First-principles data

Cd2SnGeO6 (R3) by PBE0@PBE → calculated widest gap near the Fermi level 3.302 eV, calculated gap between filled and empty levels 3.302 eV
2H-AlN, Va$_{\mathrm{Al}}^{0}$, 36 atoms per supercell by r²SCAN → calculated widest gap near the Fermi level 3.295 eV, calculated gap between filled and empty levels 0.569 eV [expt.: undoped AlN (wurtzite, P63mc): band gap 6.2 eV (298 K)]
LiBeAs (No. 129), H$_{\mathrm{i}}^{0}$, 48 atoms per supercell by GGA-PBE → calculated widest gap near the Fermi level 1.023 eV, calculated gap between filled and empty levels 0.000 eV
AlB$_3$N$_4$ (No. 6), Va$_{\mathrm{N}}^{0}$ (site 3 of 4), 32 atoms per supercell by LDA → calculated widest gap near the Fermi level 1.190 eV, calculated gap between filled and empty levels 0.127 eV
GeBiSbTe4, sheet by GGA-PBEsol → calculated widest gap near the Fermi level 0.395 eV, calculated gap between filled and empty levels 0.395 eV
MgZnSn$_2$O$_6$ (No. 146), Mg$_{\mathrm{Zn}}^{0}$, 40 atoms per supercell by GGA-PBE → calculated widest gap near the Fermi level 1.976 eV, calculated gap between filled and empty levels 1.976 eV
Cu$_2$GaAlO$_4$ (No. 12), with +2.4% equibiaxial strain applied parallel to (10-10) by PBE+rVV10L → calculated widest gap near the Fermi level 1.112 eV, calculated gap between filled and empty levels 1.112 eV [expt.: unstrained CuAl0.5Ga0.5O2 (alloy, R-3m): band gap 2.84 eV (optical absorption)]
Y$_2$Sc$_3$InN$_6$ (No. 8) by WC → calculated widest gap near the Fermi level 0.552 eV, calculated gap between filled and empty levels 0.552 eV
Li$_3$BiS$_3$ (No. 161), Pb$_{\mathrm{Bi}}$, 25% Pb doping by GGA-PBEsol → calculated widest gap near the Fermi level 2.152 eV, calculated gap between filled and empty levels 0.000 eV
In3Ga2AlP6 (P3m1), neutral Al-on-In antisite (site 3 of 3), 36-atom cell by HSE06@PBE (remark: doubtful) → calculated widest gap near the Fermi level 1.582 eV
ordered W$_{0.25}$Mo$_{0.75}$S$_2$ (No. 25) by GGA-PBE → calculated widest gap near the Fermi level 0.767 eV, calculated gap between filled and empty levels 0.767 eV
ordered Ge$_{0.25}$Si$_{0.75}$O$_2$ (No. 65), Nb$_{\mathrm{Ge}}$, substitution level 1/4 by PBE0+D3(BJ)-ATM (remark: doubtful) → calculated widest gap near the Fermi level 3.449 eV